We ran PBE+D3(BJ) on GaAl2As3 (I-4m2, No. 119) and found that its hole eff. mass (directional harmonic avg.) is 0.184 m0.
When Sr3Ti2ZrO9 (P4/mmm, No. 123) is calculated with DFT (LDA), the V/N is 12 Å^3/atom.
When WS3 (I4/mcm) (at 3 GPa) is calculated with LAK (remark: doubtful: it includes the strain energy of another functional's geometry), the enthalpy relative to the P4/nmm phase is -233.3 meV atom⁻¹.
When delafossite LaCuO2 (R-3m) (+1.5% biaxial strain in the (0001) plane, other dimensions held) is calculated with DFT-PBE, the calculated minimum direct band gap is 2.476 eV.
We ran SevenNet-0 (machine-learned potential) on Sr2PdO3 (Immm, No. 71) and found that its V/N is 16 Å^3/atom. In experiments on it, the volume is 15.10 Å³/atom (diffraction).
When fresnoite-type Rb2V3O8 is calculated with PBE+U, the ΔHf is -2.5 eV/atom.
We ran PET-MAD-S 1.6 (machine-learned potential) on stannic sulfide (Fd-3m, No. 227) (+1% strain applied along the [110] axis) and found that its strain energy per atom is 0.497 meV atom⁻¹ and its uniaxial stress (+ tensile, − compressive) is 0.693 GPa.
We ran DFT-r2SCAN on Zr3CN (R-3, No. 148) (+1.6% strain applied along the [0001] axis) and found that its electronic DOS in a window of about ±0.2 eV centered on the Fermi energy is 0.678 states/eV per atom, its strain energy per atom is 3.412 meV atom⁻¹ and its uniaxial stress (+ tensile, − compressive) is 4.684 GPa.
When perovskite barium zirconium trisulfide (+3% (100) biaxial strain) is calculated with DFT-PBEsol (remark: doubtful), the εs is 39. In experiments on unstrained BaZrS3 (distorted perovskite (GdFeO3 type), Pnma), the static permittivity is 80 (single crystal, impedance spectroscopy).
When LiSbCl2I2 (P3m1, No. 156) (3 GPa) is calculated with PBE+D4, the electronic DOS in a window of about ±0.2 eV centered on the Fermi energy is 0.629 states/eV per atom.
We ran HSEsol on LaLuAl2O6 (I-42m) and found that its calculated band gap is 5.3 eV.
When TlBiMo2O6 (Pmm2) is calculated with r2SCAN+rVV10, the unit-cell edge length a is 4.142 angstrom, the cell parameter along the b axis is 8.051 angstrom, the lattice parameter c is 3.909 angstrom, the ρ is 8.935 g/cm3, the ⟨dNN⟩ is 2.100 angstrom and the shortest center-to-vertex distance in the O coordination polyhedron is 1.917 angstrom.
When HfSSe (C2/m) (+2.25% shear strain between [010] and [001]) is calculated with PET-OMAD-S+D3(BJ) (machine-learned potential), the strain energy per atom is 1.705 meV atom⁻¹ and the shear stress τ is 1.138 GPa.
We ran MACE-MPA-0 (machine-learned potential) on Ga5P4Sb (I-4) and found that its V/N is 22 Å^3/atom.
We ran DFT-r2SCAN on Ge3Hf2SnO9 (P3m1, No. 156) (remark: doubtful: it includes the strain energy of another functional's geometry) and found that its ΔHf is -2.3 eV/atom.
When SnGeSi4 (Imm2, No. 44) (-0.75% (001) biaxial strain) is calculated with GFN1-xTB (tight binding) (remark: without LO-TO splitting), the highest optical phonon frequency at Γ is 465 cm-1.